Simulation summary

[r²SCAN] ErMgHg2 (space group Fm-3m): energy relative to competing phases = -96 meV atom⁻¹, Fermi-level density of states = 0.30 per eV per atom
[GGA-PBEsol] ScZrNb2N4 (space group R-3m): density = 7.20 g/cm^3, energy relative to competing phases = 96 meV atom⁻¹, Fermi-level density of states = 0.34 per eV per atom
[GGA-PBEsol] Ti3Se4 (space group P63/m): ρ(300 K) = 59 micro-ohm cm; vs measured: Ti3Se4 (C2/m): resistivity 400 μΩ cm (polycrystal, 300 K, van der Pauw)
[HSE06, of the electrons alone, at long wavelengths] Bi2Si2O7 (space group Fd-3m): birefringence δ = 0.000, index of refraction = 2.233
[r²SCAN] ZnGaGeN3 (space group C2221): density = 6.07 g/cm^3, energy relative to competing phases = 12 meV atom⁻¹, cohesive energy E_c = 4.16 eV/atom
[r²SCAN] NaTl2BiF6 (space group C2/c): computed E_gap = 4.5 eV
[HSE] GeSiO4 (space group I-4): computed E_gap = 6.8 eV
[HSE] PbSn2O6 (space group Pbcn): computed lowest direct bandgap = 1.86 eV, computed band gap with SOC = 1.88 eV
[HSE] YGeTe3 (space group Cmc21): computed lowest direct bandgap = 1.60 eV
[rev-vdW-DF2] SnGe2Te4 (space group R-3m): ΔE_f = -0.1 eV/atom
[r²SCAN] MgGa2SiAs4 (space group I-42m): compression modulus = 69 GPa
[r²SCAN] TaPt2 (space group Cmcm), (110) surface: vacuum work function = 4.1 eV